Simulation summary

Task: estimate the GFN1-xTB (tight binding) result for wurtzite aluminium arsenide [P63mc] (-3% (10-10) biaxial strain, out-of-plane dimension fixed) (remark: without LO-TO splitting).
Answer: maximum zone-center phonon frequency (no LO-TO splitting) 398 cm-1
Experimentally, unstrained AlAs (zinc blende, F-43m) has a highest zone-centre phonon of 363 cm⁻¹ (Raman).

Task: estimate the PET-OMat-S (machine-learned potential) result for MoAl3 [I4/mmm] (remark: without LO-TO splitting).
Answer: maximum zone-center phonon frequency (no LO-TO splitting) 366 cm-1

Task: estimate the GGA-PBEsol result for beryllium zinc selenide (BeZnSe2) [P3m1] (remark: without LO-TO splitting).
Answer: maximum zone-center phonon frequency (no LO-TO splitting) 507 cm-1

Q: What does GGA-PBEsol give for Al2In3N4Sb [Cm] (remark: without LO-TO splitting)?
A: The maximum zone-center phonon frequency (no LO-TO splitting) is 653 cm-1.

Task: estimate the rigid-ion Morse (force field) result for ZrO2 [P42/nmc] (+2.4% uniaxial strain along [001], other dimensions held) (remark: doubtful: this method may have relaxed the cell to another structure than the given one; without LO-TO splitting).
Answer: maximum zone-center phonon frequency (no LO-TO splitting) 708 cm-1
When unstrained ZrO2 (tetragonal, P42/nmc) is measured, the highest zone-centre phonon is 648 cm⁻¹ (powder, Raman spectroscopy).

Task: estimate the LDA result for CdI2-type stannic selenide (remark: without LO-TO splitting).
Answer: maximum zone-center phonon frequency (no LO-TO splitting) 243 cm-1

Q: What does PBE+D3 give for ordered Ba0.5Ca0.5FCl [R3m] (remark: without LO-TO splitting)?
A: The maximum zone-center phonon frequency (no LO-TO splitting) is 298 cm-1.

Q: What does GFN1-xTB (tight binding) give for c-boron monophosphide (+1.5% biaxial strain parallel to (001)) (remark: without LO-TO splitting)?
A: The maximum zone-center phonon frequency (no LO-TO splitting) is 767 cm-1.
In experiments on unstrained BP (zinc blende, F-43m), the highest zone-centre phonon is 794 cm⁻¹ (300 K, Raman scattering).